HSE12s predicts that InN [F-43m, no. 216] has a mean atomic volume of 15.3 Å^3/atom. As measured, InN (P63mc) has a volume of 15.39 Å³/atom (diffraction).